GaAlNP (R3m), (11-20) surface, 3.5 Å film / PBE+D4 / electron affinity: 4.13 eV
orthorhombic germanium diselenide (No. 43), (100) surface, 6.9 Å thick layer / HSE06@PBE / electron affinity: 4.01 eV
2H-tungsten disulfide, isolated sheet, 1 monolayer / PW91 / electron affinity: 3.85 eV [lab value: WS2 (R3m): electron affinity 3.62 eV (film, 1 layer, inverse photoemission with UPS)]
rhombohedral ordered Mg0.2Zn0.8S (No. 160), (11-20) surface, 5.8 Å thick layer / DFT (r2SCAN) / electron affinity: 3.10 eV
PbFCl-type barium hydride chloride, (100) surface, 6.5 Å thick layer / HSE06@PBE / electron affinity: 1.03 eV
trigonal yttrium oxyfluoride, (0001) surface, 12.5 Å thick layer / HSE06@PBE / electron affinity: 1.26 eV
monoclinic ordered Sb2Se1.5Te1.5 (No. 12), isolated sheet, 2-layer stack / rev-vdW-DF2 / electron affinity: 4.85 eV
cubic magnesium osmium hydride (Mg2OsH6) (No. 225), (111) surface, 15.3 Å thick layer / HSE06@PBE / electron affinity: 1.42 eV
trigonal WSeTe (No. 164), isolated sheet, 1 monolayer / DFT (LDA) (remark: doubtful) / electron affinity: 4.02 eV
rhombohedral ordered Sc0.5In0.5N (No. 166), (10-10) surface, 3.8 Å thick layer / DFT (LDA) / electron affinity: 4.02 eV
rutile germanium dioxide, (110) surface, 12.5 Å thick layer / DFT (r2SCAN) / electron affinity: 6.39 eV
trigonal Al3PAs2 (No. 156), (11-20) surface, 6.0 Å thick layer / PBE+D3 / electron affinity: 4.93 eV
monoclinic zirconia (No. 14), (010) surface, 5.2 Å thick layer / DFT (r2SCAN) / electron affinity: 1.34 eV [lab value: ZrO2 (phase not stated): electron affinity 2.07 eV]
orthorhombic Si2CGe (No. 31), (100) surface, 8.6 Å thick layer / RPBE / electron affinity: 4.26 eV
ilmenite nickel titanate (No. 148), (0001) surface, 13.8 Å thick layer / DFT-PBE / electron affinity: 6.79 eV
4H-tin disulfide (No. 186), isolated sheet, 2-layer stack / r2SCAN+D3(BJ) / electron affinity: 5.27 eV [lab value: SnS2 (P-3m1): electron affinity 4.24 eV]